First-principles data

[SCAN] InNiZr2Li (Cmmm) (remark: doubtful: it includes the strain energy of another functional's geometry): ΔE_f = -0.30 eV atom⁻¹
[GGA-PBEsol] NiCoP2 (P4/mmm): electronic DOS in a window of about ±0.2 eV centered on the Fermi energy = 0.623 states/eV per atom, mean carrier speed at the Fermi energy = 3.978 10⁵ m/s
[r²SCAN] ordered Sn0.5Si0.5C (P6_3mc): V/N = 13.2 Å3/atom
[GGA-PBE] ordered Zn0.5Cd0.5O (Cm), +2% biaxial strain in (010), no Poisson relaxation: avg. in-plane stress (+ = tension) = 4.445 GPa
[GGA-PBE] Al2GaScN4 (Pm): V/N = 11.9 Å3/atom
[r²SCAN] ordered ZnS0.6Se0.4 (R3m): hole effective mass (harmonic mean over directions) = 0.417 m0
[GGA-PBE] ZrHfSrBaO6 (P2/m) (remark: doubtful: the result may have an error that comes from the set-up or the analysis): electron band mass = 0.52 m0
[GGA-PBEsol] ZnSrPF (P4/nmm): V/N = 17.6 Å3/atom; vs experiment: volume = 18.31 Å³/atom (diffraction)
[LDA] Zn3HgSe2Te2 (Pm) (remark: doubtful: it includes the strain energy of another functional's geometry): ΔE_f = -0.41 eV atom⁻¹
[optB88-vdW] NiAs-type nickel bismuthide (P6_3/mmc), uniaxial strain ∥ [0001]: -2%: electronic DOS in a window of about ±0.2 eV centered on the Fermi energy = 0.666 states/eV per atom, mean carrier speed at the Fermi energy = 6.127 10⁵ m/s, E(ε) − E(0) = 1.815 meV/atom, uniaxial tensile stress (negative in compression) = -1.573 GPa
[LDA] NiPdCoMn (Pmmm), under biaxial strain of +1% in the (001) plane (remark: doubtful): mean carrier speed at the Fermi energy = 2.229 10⁵ m/s
[GFN1-xTB (tight binding)] tungsten triselenide (WSe3) (Pm-3m): V/N = 29.5 Å3/atom
[PBE+U] TiSi2O6 (C222), on the lattice of GeSi2O6: calculated lowest direct bandgap = 4.609 eV
[LDA] CaFeH3 (Pm-3m) (remark: doubtful): electronic DOS in a window of about ±0.2 eV centered on the Fermi energy = 0.333 states/eV per atom, spin polarization ratio near the Fermi energy = -24.60 %
[GGA-PBE] TeMoO6 (I4/m): V/N = 13.4 Å3/atom
[BLYP] BST50 (BaSrTi2O6) (Fm-3m), -4.5% [111] uniaxial strain, lateral dimensions fixed: calculated lowest direct bandgap = 1.731 eV; vs experiment: BaSrTi2O6 (alloy, Pm-3m): smallest direct gap = 3.96 eV (film, optical transmittance)
[LAK] iron trigallide (FeGa3) (P4_2/mnm), under biaxial strain of +1.2% in the (001) plane: hole effective mass (harmonic mean over directions) = 1.208 m0
[PBE+D3(BJ)] ordered In0.5Al0.5Sb (P-4m2), uniaxial strain ∥ [100]: -0.5% (remark: without LO-TO splitting): highest Γ-point phonon frequency = 314 cm⁻¹
[SCAN] SnO, sheet, on the lattice of CdO: electron affinity (EA) = 3.19 eV
[GGA-PBE] monoclinic rubidium molybdate, uniaxial strain ∥ [100]: +2%: V/N = 21.5 Å3/atom; vs experiment: unstrained Rb2MoO4 (C2/m): volume = 20.24 Å³/atom (diffraction)
[revPBE] Cu6WTa (P-6m2): electronic DOS in a window of about ±0.2 eV centered on the Fermi energy = 0.755 states/eV per atom
[WC] W (Im-3m), -4.5% biaxial strain in the (001) plane, other dimensions held: calculated band-gap energy = 0.00 eV; vs experiment: unstrained W (Im-3m): band gap = 0 eV (a metal, no gap)
[HSE] cubic titanium disulfide: calculated band-gap energy = 0.00 eV; vs experiment: TiS2 (1T, P-3m1): band gap = 0.17 eV
[CHGNet 0.3.0 (machine-learned potential)] SnSrLi2S4 (I-42m), uniaxial strain ∥ [100]: +2.4%: E(ε) − E(0) = 1.278 meV/atom, uniaxial tensile stress (negative in compression) = 0.746 GPa
[GGA-PBE] ordered PbS0.5Se0.5, two-dimensional structure, in-plane uniaxial ε = +1%, ⊥ shortest lattice translation (remark: doubtful): electron affinity (EA) = 3.01 eV
[r2SCAN+D3(BJ)] SnGeO3 (C2/m), under biaxial strain of +1.5% in the (001) plane: hole effective mass (harmonic mean over directions) = 0.476 m0
[PET-MAD-S 1.6 (machine-learned potential)] Sn (Ia-3), -2% uniaxial strain along [001]: E(ε) − E(0) = 2.208 meV/atom, uniaxial tensile stress (negative in compression) = -1.104 GPa
[GGA-PBEsol] Bi2ZrTiBr2, two-dimensional structure (remark: doubtful): electronic DOS in a window of about ±0.2 eV centered on the Fermi energy = 0.545 states/eV per atom
[HSE06@PBE] HfSnO4 (Cmmm), -0.8% biaxial strain in the (010) plane: calculated band-gap energy = 4.34 eV
[r2SCAN+rVV10] MoSeTe (P-6m2) (remark: doubtful: it includes the strain energy of another functional's geometry): ΔE_f = -0.48 eV atom⁻¹
[GGA-PBEsol] Ni3Au3Sn2 (R-3m), +0.75% biaxial strain in the (11-20) plane: lattice constant c = 23.79 Å, crystal density = 13.11 g/cm^3, ⟨d_NN⟩ = 2.585 Å, minimum first-shell coordination distance d_min of Sn = 2.486 Å, longest Sn bond length in the first coordination shell = 2.902 Å, out-of-plane strain normal to (11-20) = -1.110 %
[GGA-PBEsol] MnMg3 (Pm-3m) (remark: without LO-TO splitting): highest Γ-point phonon frequency = 296 cm⁻¹